Q: What does PET-OMAD-S (machine-learned potential) give for Be3CdMg3S7 in R3m (remark: without LO-TO splitting)?
A: The highest Γ-point phonon frequency is 622 1/cm.

Q: What does PBEsol give for BaMgAg2Ta2O8 in P-3?
A: The K0 is 91 GPa.

Task: estimate the PBEsol result for D88 pentatitanium trisilicide.
Answer: V/N 15.0 Å3/atom
When it is measured, the volume is 15.57 Å³/atom (diffraction).

Q: What does HSE06+D3 give for C6Br6 in P2_1/c?
A: The average first-shell bond length around the Br site is 1.870 Å.

Q: What does PET-OMAD-S (machine-learned potential) give for NbVRu3Pb2 in R3m?
A: The C44 is 66.37 GPa, the isotropic Poisson ratio (VRH) is 0.356, the longitudinal wave speed cL in a polycrystal is 4.696 km/s, the aggregate shear-wave velocity VS is 2.223 km/s and the ΘD (elastic) is 288.1 K.

Task: estimate the WC result for Si3C4 in C2/m.
Answer: calculated minimum direct band gap 1.391 eV

Q: What does HSE03 give for cadmium cyanamide in R-3m?
A: The calculated minimum direct band gap is 3.432 eV.

Task: estimate the LDA (VWN) result for Au2Mn in I4/mmm.
Answer: density of electronic states g(E) within roughly 0.2 eV on either side of the Fermi level 0.347 states/eV per atom, Fermi velocity averaged over the Fermi surface 7.500 10⁵ m/s, spin polarization near EF -6.59 % and highest spin moment of any atom 3.723 Bohr magnetons
Experimentally, it has an ordered moment of 3.04 μB (tetragonal, for Mn, 290 K).